Nd2Tl (P63/mmc): calculated and measured properties

### Volume
| source | value | notes |
|---|---|---|
| DFT (PBE) | 31.41 Å³/atom | calculated |
| r2SCAN meta-GGA | 31.02 Å³/atom | calculated |
| lab | 29.98 Å³/atom | diffraction |